Formula, Symmetry, Case, expt., Functional, Remark, Calculated band gap [eV]
cubic AuSn3N, Pm-3m, -, -, HSE06, -, 0.0
tetragonal AlP, P4_2/mnm, under biaxial strain of +1.5% in the (100) plane, unstrained AlP (F-43m): band gap = 2.43 eV, GW (G0W0@PBE), -, 2.4
Cs5H3F2, C2/m, +2.4% biaxial strain in the (001) plane, -, r²SCAN+D4, -, 3.3
tetragonal RuZr2HfN4, I4/mmm, -, -, TM, -, 0.0
monoclinic Ga2CuAgTeS3, Cm, -, -, PBEsol, doubtful: the gap is so narrow that the bands may be crossed or inverted, 0.1
CoPdO2 delafossite, -, under biaxial strain of -1.6% in the (10-10) plane, "unstrained CoPdO2 (R-3m): band gap = 0 eV (a metal, no gap)", r²SCAN, -, 0.0
SrCaY2Au4Zn4, C2/m, "+2.4% biaxial strain in the (001) plane, other dimensions held", -, PBEsol, -, 0.0
orthorhombic Al2GaScN4, Cmmm, "(100)-plane biaxial strain: +2%, cell clamped out of plane", -, mBEEF, -, 2.7
YMn2Ge2, I4/mmm, -, -, HISS, -, 0.0
trigonal InCaGeH, P3m1, -, -, TASK, -, 1.1
hexagonal N, P6_3/mmc, under uniaxial strain of +4.5% in the [11-20] direction, "N2 (Pa-3): optical gap = 8.5 eV (film, 6 K, VUV absorption)", rev-vdW-DF2, -, 6.8
orthorhombic Pt4Ge, Cmmm, -, -, r²SCAN+SOC, -, 0.0